crystal, symmetry, theory, calculated minimum direct energy gap [eV], experimental value
AsCdP, "C2, monoclinic", LAK, 1.632, -
barium aluminum oxide (BaAl₂O₄), "P6₃22, hexagonal", WC, 4.139, "BaAl2O4 (P63): optical gap = 6.5 eV (roughly, at 10 K, by ultraviolet excitation spectroscopy, on a powder)"